Simulation summary

trigonal InAuCuSb (space group P3m1) by DFT-PBE -> DOS near EF (about ±0.2 eV) 0.333 states/eV per atom, avg. Fermi velocity vF 9.529 10⁵ m/s
trigonal Sn2S3Te (space group P3m1), neutral missing S atom (v_S) (site 2 of 3), supercell size: 24 atoms, reference: pure elements by PBE+D3 (remark: doubtful: it includes the strain energy of another functional's geometry) -> formation energy E_f 1.61 eV
hexagonal rhenium diboride, neutral missing Re atom (v_Re), 24-atom supercell, Re-rich conditions by DFT (LDA) (remark: doubtful: it includes the strain energy of another functional's geometry) -> formation energy E_f 6.40 eV
orthorhombic CoAgCu3 (010) (space group Imm2), 3.7-Å-thick slab by DFT-PBE (remark: doubtful) -> DOS near EF (about ±0.2 eV) 0.987 states/eV per atom
orthorhombic GeSiO4 (space group C2221), N-on-O substitution (N_O) (site 1 of 2), N doping level: 12.5% by DFT-PBEsol -> total magnetization of the cell 1 Bohr magnetons, largest local magnetic moment (spin contribution) 0.541 Bohr magnetons
TaNb2P3 (space group Cc), (010) surface, 21.1 Å film by DFT-PBEsol -> average nearest-neighbor distance ⟨dNN⟩ 2.487 Å, separation of the film's two opposite outermost atomic planes 20.14 Å, closest atom–atom distance 2.359 Å
β-H2NiO2, 2D slab, 2-layer-thick film by HSE03 -> E_vac − E_CBM 1.16 eV
tetragonal tetrapalladium sulfide (100) (space group P-421c), 5.1-Å-thick slab by DFT-PBE -> DOS near EF (about ±0.2 eV) 1.128 states/eV per atom
Li4PH (space group I41/a) by DFT-PBEsol -> mean clamped-ion dielectric constant 6.737, static refractive index n(0) averaged over directions 2.595
2H-gallium phosphide (10-10), 13.3-Å-thick slab by PBE0@PBE -> calculated band gap 2.71 eV [measured: GaP (P63mc): band gap = 2.19 eV (nanostructure, film, 10 K, photoluminescence excitation)]
C54 titanium disilicide (100), 3.6-Å-thick slab by DFT-PBE -> work function 3.89 eV [measured: TiSi2 (Fddd): work function = 3.95 eV]
cubic titanium carbide (110), 6.1-Å-thick slab by DFT-PBE -> work function 3.66 eV [measured: work function = 3.7 eV ((110) face)]
B2 NiGa (space group Pm-3m) by DFT-PBE -> length of lattice vector a 2.919 Å [measured: a = 2.892 Å (diffraction)]
monoclinic In6Te2SeS3 (space group Cm) by PET-MAD-S 1.6+D3(BJ) (machine-learned potential) -> average volume per atom 29.7 Å3/atom
trigonal Sr2H3I (space group P-3m1), neutral missing H atom (v_H) (12-fold site), supercell size: 24 atoms, reference: pure elements by DFT-r2SCAN -> formation energy E_f 1.05 eV
orthorhombic InGa3P2As2 (space group Fmm2) by DFT-PBE -> mass density 4.721 g/cm3, average nearest-neighbor distance ⟨dNN⟩ 2.444 Å, length of lattice vector a 8.099 Å, length of lattice vector b 8.122 Å, length of lattice vector c 11.46 Å, average distance between In and its 4 nearest neighbours 2.600 Å
B2 IrAl (space group Pm-3m), Ga substituting for Al, 1 in 16 by LAK (remark: doubtful: it includes the strain energy of another functional's geometry) -> substitution energy 1.33 eV
WMoSi4 (space group C2/m) by DFT-PBE -> heat of formation -0.41 eV/atom
monoclinic MgCd2Zn2Te5 (space group Cm), neutral missing Te atom (v_Te) (next to 1 Mg and 3 Zn), supercell size: 30 atoms, reference: pure elements by r2SCAN+rVV10 -> formation energy E_f 3.65 eV
Li4PbSe2I2 (space group P4/mmm), neutral Pb-on-I antisite (4-fold site), 36-atom cell by DFT-r2SCAN (remark: doubtful) -> total magnetization of the cell 0.333 Bohr magnetons, largest local magnetic moment (spin contribution) 0.064 Bohr magnetons
monoclinic Hf2ZrC3 (space group P2/m) by DFT-PBEsol -> heat of formation -1.00 eV/atom
MnP-type palladium monosilicide (space group Pnma) by DFT (LDA) -> average volume per atom 14.3 Å3/atom [measured: volume = 14.65 Å³/atom (diffraction)]
ZrSSe (space group P3m1), sheet, 1 layer by PBE+D3(BJ) -> VBM depth below vacuum 5.80 eV
monoclinic ZrTiN2 (010) (space group C2/m), 4.7-Å-thick slab by DFT-PBEsol -> work function 3.09 eV
tetragonal MoGeSi (space group I4mm) by DFT-PBE -> lowest zone-center optical phonon frequency (negative if imaginary) 191.8 cm-1
hexagonal zinc telluride (11-20) (space group P63mc), 6.4-Å-thick slab by HSE06@PBE -> VBM depth below vacuum 5.94 eV [measured: ZnTe (phase not stated): ionisation energy = 5.76 eV (photothreshold)]
tetragonal SrAu2O4 (space group I41/a) by revPBE -> average volume per atom 15.0 Å3/atom [measured: volume = 13.88 Å³/atom (diffraction)]
rhombohedral Ti3O2 (10-11) (space group R-3c), 4.2-Å-thick slab by DFT-PBE (remark: doubtful: it includes the strain energy of another functional's geometry) -> E_surf 1.59 J/m^2
3R-molybdenum disulfide (space group R3m), 2D slab, 2-layer-thick film by HSE06@PBE (remark: doubtful) -> VBM depth below vacuum 5.61 eV [measured: MoS2 (2H monolayer, P63/mmc): ionisation energy = 6.02 eV (monolayer, UPS)]
IrSn4 (space group Ccce), (001) surface, 12.6 Å film by DFT-PBEsol -> DOS near EF (about ±0.2 eV) 0.591 states/eV per atom
rock-salt zirconium carbide (space group Fm-3m) by DFT-PBE -> average volume per atom 13.1 Å3/atom [measured: volume = 12.98 Å³/atom (298 K, diffraction)]
Sr2RuFeO6 (space group Fm-3m) by DFT-PBE (remark: not the ground state) -> length of lattice vector a 7.883 Å